First-principles data

According to PBEsol+DMFT, Co3CuNi2Ta2 [Cmmm] has a largest lasting moment of a d shell in the paramagnet of 0.017 μB, a largest instantaneous moment of a d shell of 1.423 μB and a mass enhancement of the quasiparticles of 1.141.

At the rVV10 level, C8H4N2O2 [P21/c] shows a hole mass (harmonic mean over directions) of 2.370 m_e.

According to PET-OMat-S (machine-learned potential), Ag2AlTe4Zn [Aem2] has a transverse speed of sound in a polycrystal of 1.467 km/s and an elastic Debye temperature of 156.6 K.

According to DFT-r2SCAN, PuTl3 [Pm-3m] (+4.5% biaxial strain in the (111) plane) has a volume of 28.7 Å³ per atom.

According to DFT-PBEsol, AgFr3K2PSb [R3m] has a mean electron mass of 0.15 electron masses.

At the DFT-PBEsol level, N2OZr2 [C2/m] (+3% biaxial strain in the (100) plane) shows an energy relative to the unstrained cell of 20.75 meV/atom and a mean in-plane stress, positive in tension of 7.998 GPa.

At the DFT-PBEsol level, N2Ni3Y3Zn2 [R-3m] shows a volume of 15.3 Å³ per atom.

At the DFT-r2SCAN level, Mn2Pd3Ni [C2/m] (-2.4% uniaxial strain along [010]) shows a volume of 14.2 Å³ per atom.

According to DFT-PBEsol, Cs2KYBr6 [Fm-3m] (+3.6% biaxial strain in the (001) plane) (remark: doubtful) has a hole mass (harmonic mean over directions) of 1.860 m_e.

According to DFT-r2SCAN, BaCa3Mg4Bi4H4 [I4mm] has a volume of 23.2 Å³ per atom.

At the HSE06+D3(BJ) level, BaH4O4P2 [Ccce] shows a calculated smallest direct gap of 6.736 eV and a hole mass (harmonic mean over directions) of 1.474 m_e.

At the HISS level, Ti6PtIn [Pm-3] (at 1.5 GPa) shows a volume of 16.4 Å³ per atom.

At the DFT-r2SCAN level, CoNiP2Sr [F222] (F222 order) shows a volume of 16.7 Å³ per atom.

According to DFT-r2SCAN, Sn4GeTe5 [I4/mmm] (+1.5% uniaxial strain along [001]) has a lattice constant a of 4.457 Å, a lattice constant c of 31.95 Å, a density of 6.204 g/cm³, a mean distance to the nearest neighbour of 3.115 Å, a shortest distance from Te to its first shell of neighbours of 3.059 Å and a longest distance from Te to its first shell of neighbours of 3.332 Å.

According to DFT-PBEsol, AuLa [Pm-3m] has a density of 10.89 g/cm³, a mean distance to the nearest neighbour of 3.216 Å, a lattice constant a of 3.713 Å and a shortest distance from Au to another atom of 3.216 Å.

At the PET-MAD-S 1.6 (machine-learned potential) level, GaRu2V [Fm-3m] shows a volume of 13.4 Å³ per atom.

According to MACE-MPA-0 (machine-learned potential), RbS2Yb [P6_3/mmc] (remark: doubtful: it relaxed to a cell whose proportions differ from the given one's by over 8%) has a lowest optical phonon at the zone centre (negative if imaginary) of 26.03 cm⁻¹.

At the DFT-PBEsol level, CoPd3Sn4 [P-3m1] shows an elastic constant C33 of 220.4 GPa, an elastic constant C44 of 72.55 GPa, a Poisson's ratio (Hill average) of 0.342 and a longitudinal speed of sound in a polycrystal of 4.468 km/s.

At the r²SCAN+D3(BJ) level, NbS3Se5W3 [P3m1] (-2% biaxial strain in the (0001) plane) shows a calculated band gap of 0.00 eV.

At the DFT-r2SCAN level, CsKS [Pnma] (on the lattice of RbKS) shows a mean distance to the nearest neighbour of 3.226 Å and a mean distance from the Cs site to its 11 nearest neighbours of 3.689 Å.

Experimentally, N4Si3 (amorphous) has an electron mass of 0.5 m_e (film, approximate value). At the DFT (LDA) level, β-N4Si3 (-1.6% uniaxial strain along [0001]) (remark: doubtful) shows a mean electron mass of 0.77 electron masses.

According to DFT-r2SCAN, NiSe4W [P2/c] has a density of 8.036 g/cm³, a mean distance to the nearest neighbour of 2.422 Å, a lattice constant a of 5.432 Å, a lattice constant b of 6.978 Å, a lattice constant c of 6.091 Å and a β of the conventional cell of 91.53 °.

According to PET-OMAD-S (machine-learned potential), Nb4W5 [I4/mmm] (+2.4% uniaxial strain along [110]) has a volume of 16.6 Å³ per atom.

In the lab, Ge (Fd-3m) shows a highest zone-centre phonon of 300 cm⁻¹ (at room temperature, by Raman spectroscopy, on intrinsic Ge). According to GFN1-xTB (tight binding), Ge [C2/m] (remark: without LO-TO splitting) has a top optical phonon of 245 cm⁻¹.

According to LAK, CrSe6W [P4/nmm] has a density of states within about 0.4 eV of the Fermi level of 0.685 states/eV per atom, a spin polarisation near the Fermi level of 59.77 % and a largest spin moment on one atom of 2.352 μB.

According to r²SCAN+rVV10, MgS [P3m1] has a calculated smallest direct gap of 4.056 eV.

At the DFT-PBEsol level, CuAg3V4O12 [Immm] (-1.5% biaxial strain in the (001) plane) (remark: doubtful: the average over energy may be far from the value at the Fermi level itself, and can even change the other way) shows a density of states within about 0.4 eV of the Fermi level of 0.357 states/eV per atom.

At the DFT-r2SCAN level, O10YZr4 [I4/m] (+1.5% shear strain between [110] and [001]) shows a mean distance to the nearest neighbour of 2.202 Å, a shortest distance from Zr to its first shell of neighbours of 2.185 Å and a longest distance from Zr to its first shell of neighbours of 2.247 Å.

At the DFT-r2SCAN level, CdCoFe [P3m1] (on the lattice of FeCoIn) shows a net moment of 1.48 μB per atom.

According to HSE06+D3(BJ), C10H10Fe [P2_1/c] (at 1 GPa) has a volume of 8.3 Å³ per atom.

At the DFT-r2SCAN level, AlMgNbRu [F-43m] shows a lowest optical phonon at the zone centre (negative if imaginary) of 189.6 cm⁻¹.

According to DFT-HSE06, Ca2Nb2O7 [C2/m] (-1% biaxial strain in the (001) plane) has a calculated smallest direct gap of 5.786 eV.